Calculated properties

Calculations on HfTiN2 (space group Pmmn) with GGA-PBEsol yield a density of states within about 0.2 eV of the Fermi energy of 0.367 states/eV per atom.
Calculations on ScInN$_{2}$(110) surface (space group P4/mmm) (4.6-Å-thick slab) with revPBE yield a VBM depth below vacuum of 3.55 eV.
Calculations on BaCu$_{2}$As$_{2}$ (space group I4/mmm) with GGA-PBEsol yield a cell parameter a of 4.177 Å and a c of 11.52 Å. Measurements on it find a = 4.446, c = 10.07 Å.
With GGA-PBEsol, we obtain for HfZr2N4 (space group I-42d) (remark: doubtful) a directionally averaged hole effective mass (harmonic mean) of 1.257 m₀.
Calculations on CsRbSnBr$_{6}$ (space group F$\bar{4}$3m) with GGA-PBE yield a cell volume per atom of 38.3 Å³/atom.
With GGA-PBEsol, we obtain for HfO$_{2}$(100) surface (space group Pca2$_{1}$) (7.8-Å-thick slab) an average nearest-neighbor distance of 1.983 Å, a film thickness measured between the outermost atomic centers of 7.274 Å and a closest atom–atom distance of 1.952 Å.
With r2SCAN+SOC, we obtain for a neutral Ti vacancy defect in TiTaN$_{2}$ (space group P$\bar{3}$m1) (36 atoms/cell) a density of states within about 0.4 eV of the Fermi energy of 0.490 states/eV per atom.
Calculations on Hf$_{4}$ZrN$_{5}$ (space group Cm) with GGA-PBEsol yield a density of states within about 0.4 eV of the Fermi energy of 0.330 states/eV per atom.
With PET-OMat-S+D3(BJ) (machine-learned potential), we obtain for Al3Ga5Te2Se3S3 (space group P3m1) a bulk modulus B of 31 GPa.
With r2SCAN+rVV10, we obtain for Ba4Cl5F3 (space group Pm) a computed band-gap energy of 5.72 eV.
Calculations on a neutral Sn-on-Se antisite in rock-salt SnSe (space group Fm-3m) (32-atom cell, Sn-rich) with GGA-PBEsol (remark: doubtful: it includes the strain energy of another functional's geometry) yield a formation enthalpy of 0.68 eV.
With HSE06@PBE, we obtain for vacancy-ordered double perovskite Rb$_{2}$TeCl$_{6}$(111) surface (18.3-Å-thick slab) a conduction band minimum below the vacuum level of 3.25 eV.
Calculations on Cs2MgTiBr6 (space group P-3m1) with GGA-PBE yield a formation enthalpy of -1.61 eV atom⁻¹.
With GGA-PBE, we obtain for Mg$_{2}$SiGeO$_{6}$ (space group Cm) a mean bond length at the Ge site for 6-fold coordination of 1.940 Å and a mean bond length at the Si site for 6-fold coordination of 1.860 Å.
With MS2, we obtain for CsRb (space group Pm$\bar{3}$m) a density of states within about 0.2 eV of the Fermi energy of 1.067 states/eV per atom and an average v$_{F}$ of 5.543 10⁵ m/s.
With GFN1-xTB (tight binding), we obtain for Sn$_{4}$Si$_{3}$Ge$_{5}$ (space group Cm) a bulk modulus B of 68 GPa.